DFT results

Within MACE-MPA-0+D3(BJ) (machine-learned potential), YAlO$_{3}$ [No. 148] is found to have a Hill shear modulus of 71.79 GPa, an aggregate Young's modulus Y (VRH) of 189.8 GPa, an elastic modulus C$_{11}$ of 297.1 GPa, an elastic modulus C$_{12}$ of 150.8 GPa, an elastic modulus C$_{13}$ of 101.2 GPa and an elastic modulus C$_{33}$ of 300.7 GPa.
CoPt2Ni [Cmmm] was studied in PET-OMat-S (machine-learned potential) (remark: not the ground state), where its Hill shear modulus equals 93.64 GPa, its aggregate Young's modulus Y (VRH) equals 239.7 GPa and its highest zone-center phonon frequency of the computed cell equals 244.0 cm-1.
AgCoNiAl$_{3}$ [No. 156] was studied in PET-OMat-S (machine-learned potential), where its Hill shear modulus equals 48.90 GPa, its aggregate Young's modulus Y (VRH) equals 130.7 GPa, its elastic modulus C$_{11}$ equals 236.4 GPa, its elastic modulus C$_{12}$ equals 97.87 GPa, its elastic modulus C$_{13}$ equals 85.41 GPa and its elastic modulus C$_{33}$ equals 195.5 GPa.
Pb$_{3}$MgS$_{4}$ [No. 166] was studied in PET-MAD-S 1.6 (machine-learned potential), where its Hill shear modulus equals 29.21 GPa, its aggregate Young's modulus Y (VRH) equals 75.44 GPa, its elastic modulus C$_{11}$ equals 89.26 GPa, its elastic modulus C$_{12}$ equals 40.17 GPa, its elastic modulus C$_{13}$ equals 46.26 GPa and its elastic modulus C$_{33}$ equals 99.70 GPa.
tetragonal rutile SnO$_{2}$ was studied in GGA-PBEsol, where its Hill shear modulus equals 87.76 GPa, its aggregate Young's modulus Y (VRH) equals 228.2 GPa, its elastic modulus C$_{11}$ equals 228.6 GPa, its elastic modulus C$_{13}$ equals 142.8 GPa and its elastic modulus C$_{33}$ equals 402.8 GPa. In experiments on it, the shear modulus is 101 GPa (single crystal, Voigt-Reuss-Hill average of ultrasonic elastic constants), the Young's modulus is 263 GPa (298 K), the C11 is 261.7 GPa (single crystal), the C13 is 155.5 GPa (cassiterite (rutile structure), 298 K) and the C33 is 449.6 GPa (single crystal).
Within MACE-MPA-0 (machine-learned potential), CdMnTe$_{2}$ [No. 12] is found to have a Hill shear modulus of 18.64 GPa, an aggregate Young's modulus Y (VRH) of 49.36 GPa, a highest zone-center phonon frequency of the computed cell of 159.8 cm-1, an isotropic Poisson ratio (VRH) of 0.324, a longitudinal wave velocity of the polycrystalline aggregate of 3.305 km/s and a v$_{t}$ (polycrystal) of 1.686 km/s.
FeCoPt$_{2}$ [No. 119] was studied in MACE-MPA-0 (machine-learned potential), where its Hill shear modulus equals 86.86 GPa, its aggregate Young's modulus Y (VRH) equals 230.3 GPa, its elastic modulus C$_{11}$ equals 278.2 GPa, its elastic modulus C$_{12}$ equals 206.6 GPa, its elastic modulus C$_{13}$ equals 172.5 GPa and its elastic modulus C$_{33}$ equals 325.4 GPa.
Within PET-OMat-S (machine-learned potential), wurtzite CuCl [No. 186] is found to have a Hill shear modulus of 10.73 GPa, an aggregate Young's modulus Y (VRH) of 30.06 GPa, an elastic modulus C$_{11}$ of 61.74 GPa, an elastic modulus C$_{12}$ of 42.07 GPa, an elastic modulus C$_{13}$ of 43.28 GPa and an elastic modulus C$_{33}$ of 78.27 GPa. Measurements on CuCl (F-43m) find a shear modulus of 8.9 GPa and a Young's modulus of 24.8 GPa.
Within PET-OMat-S (machine-learned potential), MnAs$_{4}$ [No. 2] is found to have a Hill shear modulus of 59.33 GPa, an aggregate Young's modulus Y (VRH) of 146.0 GPa, a highest zone-center phonon frequency of the computed cell of 295.7 cm-1, an isotropic Poisson ratio (VRH) of 0.231, a longitudinal wave velocity of the polycrystalline aggregate of 5.146 km/s and a v$_{t}$ (polycrystal) of 3.045 km/s.
ordered Mg$_{0.5}$Cd$_{0.5}$S [No. 122] was studied in MACE-MPA-0 (machine-learned potential), where its Hill shear modulus equals 16.43 GPa, its aggregate Young's modulus Y (VRH) equals 44.68 GPa, its elastic modulus C$_{11}$ equals 63.60 GPa, its elastic modulus C$_{12}$ equals 47.79 GPa, its elastic modulus C$_{13}$ equals 47.63 GPa and its elastic modulus C$_{33}$ equals 64.23 GPa.
Within PET-OMAD-S (machine-learned potential), Li$_{13}$Ge$_{5}$ [No. 164] is found to have a Hill shear modulus of 25.80 GPa, an aggregate Young's modulus Y (VRH) of 61.81 GPa, an elastic modulus C$_{11}$ of 81.90 GPa, an elastic modulus C$_{12}$ of 15.36 GPa, an elastic modulus C$_{13}$ of 1.09 GPa and an elastic modulus C$_{33}$ of 108.3 GPa.
Within RPBE, KMgSb [No. 129] is found to have a Hill shear modulus of 13.29 GPa, an aggregate Young's modulus Y (VRH) of 32.53 GPa, an elastic modulus C$_{11}$ of 48.49 GPa, an elastic modulus C$_{12}$ of 6.34 GPa and an elastic modulus C$_{13}$ of 10.79 GPa.
SnHfSi$_{2}$O$_{8}$ [No. 65] was studied in MACE-MPA-0 (machine-learned potential), where its Hill shear modulus equals 129.2 GPa and its aggregate Young's modulus Y (VRH) equals 327.1 GPa.
In$_{2}$Ga$_{3}$NAs$_{4}$ [No. 160] was studied in PET-MAD-S 1.6 (machine-learned potential), where its Hill shear modulus equals 36.99 GPa, its aggregate Young's modulus Y (VRH) equals 94.07 GPa, its elastic modulus C$_{11}$ equals 122.9 GPa, its elastic modulus C$_{12}$ equals 42.28 GPa, its elastic modulus C$_{13}$ equals 35.53 GPa and its elastic modulus C$_{33}$ equals 146.4 GPa.
Within SevenNet-0 (machine-learned potential), ordered In$_{0.25}$Ga$_{0.75}$Sb [No. 38] is found to have a Hill shear modulus of 14.25 GPa, an aggregate Young's modulus Y (VRH) of 38.09 GPa, an isotropic Poisson ratio (VRH) of 0.337, an empirical-model Hv of 2.152 GPa, a longitudinal wave velocity of the polycrystalline aggregate of 3.297 km/s and a v$_{t}$ (polycrystal) of 1.637 km/s.
Within SevenNet-l3i5 (machine-learned potential), Al$_{2}$CTe [No. 160] is found to have a Hill shear modulus of 27.07 GPa, an aggregate Young's modulus Y (VRH) of 71.50 GPa, an elastic modulus C$_{11}$ of 140.2 GPa, an elastic modulus C$_{12}$ of 59.53 GPa, an elastic modulus C$_{13}$ of 24.17 GPa and an elastic modulus C$_{33}$ of 113.0 GPa.
Within PET-OMat-S+D3(BJ) (machine-learned potential), InTe [R3m] is found to have a Hill shear modulus of 13.03 GPa, an aggregate Young's modulus Y (VRH) of 33.20 GPa, an elastic modulus C$_{11}$ of 50.78 GPa, an elastic modulus C$_{12}$ of 18.49 GPa, an elastic modulus C$_{13}$ of 12.89 GPa and an elastic modulus C$_{33}$ of 35.16 GPa.
Within PET-MAD-S 1.6 (machine-learned potential), NbW$_{2}$Mo$_{2}$ [No. 69] is found to have a Hill shear modulus of 94.25 GPa, an aggregate Young's modulus Y (VRH) of 241.8 GPa, an isotropic Poisson ratio (VRH) of 0.283, a longitudinal wave velocity of the polycrystalline aggregate of 4.839 km/s, a v$_{t}$ (polycrystal) of 2.663 km/s and a Debye temperature from elastic constants of 348.5 K.
Within PET-OMAD-S (machine-learned potential), Hf4TiTa5Si6 [P3] is found to have a Hill shear modulus of 77.13 GPa, an aggregate Young's modulus Y (VRH) of 200.4 GPa, an elastic modulus C$_{11}$ of 298.4 GPa, an elastic modulus C$_{12}$ of 142.9 GPa, an elastic modulus C$_{13}$ of 73.86 GPa and an elastic modulus C$_{33}$ of 320.9 GPa.
Ba$_{2}$AlTaSe$_{6}$ [No. 123] was studied in PET-OMat-S (machine-learned potential), where its Hill shear modulus equals 30.40 GPa, its aggregate Young's modulus Y (VRH) equals 77.38 GPa, its elastic modulus C$_{11}$ equals 113.1 GPa, its elastic modulus C$_{12}$ equals 33.56 GPa, its elastic modulus C$_{13}$ equals 35.39 GPa and its elastic modulus C$_{33}$ equals 81.27 GPa.
ordered Na$_{0.5}$Li$_{0.5}$H [No. 123] was studied in PET-OMAD-S+D3(BJ) (machine-learned potential), where its Hill shear modulus equals 28.34 GPa, its aggregate Young's modulus Y (VRH) equals 64.58 GPa, its elastic modulus C$_{11}$ equals 65.01 GPa, its elastic modulus C$_{12}$ equals 16.16 GPa, its elastic modulus C$_{13}$ equals 7.97 GPa and its elastic modulus C$_{33}$ equals 74.51 GPa.
Hg2SeTe [R3m] was studied in Stillinger-Weber (force field), where its Hill shear modulus equals 16.06 GPa, its aggregate Young's modulus Y (VRH) equals 43.19 GPa, its elastic modulus C$_{11}$ equals 69.67 GPa, its elastic modulus C$_{12}$ equals 35.92 GPa, its elastic modulus C$_{13}$ equals 33.33 GPa and its elastic modulus C$_{33}$ equals 72.71 GPa.
Within PET-OMat-S (machine-learned potential), AuCuInBi [P3m1] is found to have a Hill shear modulus of 18.08 GPa, an aggregate Young's modulus Y (VRH) of 49.92 GPa, an elastic modulus C$_{11}$ of 88.52 GPa, an elastic modulus C$_{12}$ of 66.02 GPa, an elastic modulus C$_{13}$ of 53.47 GPa and an elastic modulus C$_{33}$ of 105.0 GPa.
Within GGA-PBE, FeSi-type RuSi [P213] is found to have a Hill shear modulus of 100.6 GPa, an aggregate Young's modulus Y (VRH) of 259.8 GPa, an elastic modulus C$_{11}$ of 293.6 GPa, an elastic modulus C$_{12}$ of 164.5 GPa and an elastic modulus C$_{44}$ of 135.4 GPa.
β-Sn$_{3}$N$_{4}$ [No. 176] was studied in GGA-PBEsol, where its Hill shear modulus equals 31.33 GPa, its aggregate Young's modulus Y (VRH) equals 86.17 GPa, its elastic modulus C$_{11}$ equals 142.9 GPa, its elastic modulus C$_{12}$ equals 108.8 GPa, its elastic modulus C$_{13}$ equals 71.50 GPa and its elastic modulus C$_{33}$ equals 257.1 GPa. Experiment gives Sn3N4 (γ, spinel, Fd-3m) a shear modulus of 64 GPa (nanoindentation).
BaSrHf2O6 [P4/mmm] was studied in PET-MAD-S 1.6 (machine-learned potential), where its Hill shear modulus equals 104.8 GPa, its aggregate Young's modulus Y (VRH) equals 259.2 GPa, its isotropic Poisson ratio (VRH) equals 0.237, its longitudinal wave velocity of the polycrystalline aggregate equals 6.200 km/s, its v$_{t}$ (polycrystal) equals 3.642 km/s and its Debye temperature from elastic constants equals 495.8 K.
Within MACE-MPA-0 (machine-learned potential), ordered In$_{0.2}$Ga$_{0.8}$Sb [No. 82] is found to have a Hill shear modulus of 23.91 GPa, an aggregate Young's modulus Y (VRH) of 61.40 GPa, an elastic modulus C$_{11}$ of 73.31 GPa, an elastic modulus C$_{12}$ of 30.73 GPa, an elastic modulus C$_{13}$ of 37.94 GPa and an elastic modulus C$_{33}$ of 66.85 GPa.
Be2Pd3 [Fmmm] was studied in PET-OMAD-S (machine-learned potential), where its Hill shear modulus equals 77.34 GPa, its aggregate Young's modulus Y (VRH) equals 202.6 GPa, its highest zone-center phonon frequency of the computed cell equals 469.4 cm-1, its isotropic Poisson ratio (VRH) equals 0.310, its longitudinal wave velocity of the polycrystalline aggregate equals 5.407 km/s and its v$_{t}$ (polycrystal) equals 2.839 km/s.
Within MACE-MPA-0 (machine-learned potential), Mn$_{6}$PbGeC$_{2}$ [No. 123] is found to have a Hill shear modulus of 65.25 GPa, an aggregate Young's modulus Y (VRH) of 165.2 GPa, an elastic modulus C$_{11}$ of 223.8 GPa, an elastic modulus C$_{12}$ of 64.84 GPa, an elastic modulus C$_{13}$ of 64.49 GPa and an elastic modulus C$_{33}$ of 223.8 GPa.
Within PET-OMat-S (machine-learned potential), FePtPd$_{2}$Ni$_{4}$ [No. 25] is found to have a Hill shear modulus of 77.37 GPa and an aggregate Young's modulus Y (VRH) of 203.9 GPa.
Cu3Au5 [I4/mmm] was studied in EAM (force field), where its Hill shear modulus equals 43.91 GPa, its aggregate Young's modulus Y (VRH) equals 123.2 GPa, its elastic modulus C$_{11}$ equals 281.9 GPa, its elastic modulus C$_{12}$ equals 146.2 GPa, its elastic modulus C$_{13}$ equals 201.8 GPa and its elastic modulus C$_{33}$ equals 259.2 GPa.
Within SevenNet-l3i5 (machine-learned potential), Al$_{3}$NSb$_{2}$ [No. 119] (remark: doubtful: it relaxed to a cell whose proportions differ from the given one's by over 8%) is found to have a Hill shear modulus of 15.26 GPa, an aggregate Young's modulus Y (VRH) of 42.44 GPa, an elastic modulus C$_{11}$ of 70.59 GPa, an elastic modulus C$_{12}$ of 51.90 GPa, an elastic modulus C$_{13}$ of 65.95 GPa and an elastic modulus C$_{33}$ of 108.3 GPa.